Ca5Al6O14 (Cmc21): calculated and measured properties

Density. Measurements give 3067 kg/m³, or 3.067 g/cm³ (X-ray density). Calculations give 3.05 g/cm³ with hybrid DFT (HSE06), 3.06 g/cm³ with DFT (r2SCAN) and 3.1 g/cm³ with r2SCAN0.

Volume. Experiment gives 12.70 Å³/atom (diffraction). Calculations give 12.55 Å³/atom with r2SCAN0, 12.72 Å³/atom with DFT (r2SCAN) and 12.76 Å³/atom with hybrid DFT (HSE06).